Calculated properties

wolframite-type MoNiO4, (001) plane strained biaxially by -1% / HSE06 / calculated E_g 2.99 eV [observed: unstrained MoNiO4 (P2/c): band gap 1.7 eV (polycrystal, 295 K, optical reflectance edge)]
Ta-W-Co-Cu compound TaWCo3Cu [R3m] / SOGGA11 / calculated E_g 0.00 eV
C2N2Se2Sn [P-1] / HLE16 / calculated E_g 2.72 eV
GeSb2Se6Si [R-3], ordered R-3 structure with 0% unlike-atom pairs / HSE06+D3 / calculated E_g 0.96 eV
andalusite (Al2O5Si), 16 GPa / GW (G0W0@HSE06) / calculated E_g 8.56 eV [observed: Al2O5Si (andalusite, Pnnm) at ambient pressure: band gap 9.2 eV (300 K, normal-incidence specular reflectance)]
Ni-Ag-Cu-Ga compound Ni3AgCuGa3 [Pmm2], 12 GPa / HSE06 / calculated E_g 0.00 eV
Pd-Ni-In-Bi compound PdNiIn2Bi [P3m1], (10-10) plane strained biaxially by +1.5% / vdW-DF3-opt1 / calculated E_g 0.00 eV
thallium manganese tin telluride Tl2MnSnTe4 [I-42m], (001) plane strained biaxially by +1% / evGW0@r2SCAN / calculated E_g 1.20 eV
Au5Sn [R32] / TPSS / calculated E_g 0.00 eV [observed: band gap 0 eV (a metal, no gap)]
zinc cadmium sulfide Zn2CdS3 [Cmc21] / HSE06@PBE / calculated E_g 2.83 eV
Sr2La2NiW2O12 [R-3m], at 5 GPa / HSE06 / calculated E_g 3.89 eV
KLuS2 [P63/mmc] / LDA / calculated E_g 2.04 eV [observed: KLuS2 (R-3m): optical gap 4.03 eV (at room temperature, by photoluminescence excitation, on Eu-doped single-crystalline platelets)]
AsAuC2Hf4 [P-6m2] / vdW-DF2 / calculated E_g 0.00 eV
Sc2S3 [Fddd], at 1.5 GPa / HSE06 / calculated E_g 1.91 eV [observed: Sc2S3 (Fddd) at ambient pressure: band gap 2.8 eV]
sodium titanium sulfide NaTiS2 [P-3m1], 15 GPa / AM05 / calculated E_g 0.00 eV
zinc aluminum tin nitride ZnAl2SnN4 [P1] / evGW@r2SCAN / calculated E_g 2.49 eV
Li-Ni compound LiNi5 [R32] / PBEsol / calculated E_g 0.00 eV
ramsdellite O2Ti, [001] axis strained by +2.4%, remaining dimensions unchanged / HLE17 / calculated E_g 2.56 eV [observed: unstrained O2Ti (phase not stated): band gap 3.3 eV]
Sr-Ir-Ga compound SrIr3Ga2 [P6/mmm] / r²SCAN / calculated E_g 0.00 eV
Hg-Cu compound Hg5Cu3 [P4/mmm] / r2SCAN+SOC / calculated E_g 0.00 eV
LiCd2GaTe4 [I-42m] / PBE0 / calculated E_g 2.67 eV
Pt2S2Se4Ti [P3m1], 0.5 GPa / optB88-vdW / calculated E_g 0.00 eV
Ag2F3LiMoO3 [R3] / TASK / calculated E_g 2.93 eV
CuTa2O6 [P42/mnm], -4.5% uniaxial strain along [110] / PBE0 (remark: doubtful) / calculated E_g 3.07 eV [observed: unstrained CuTa2O6 (phase not stated): band gap 2.4 eV]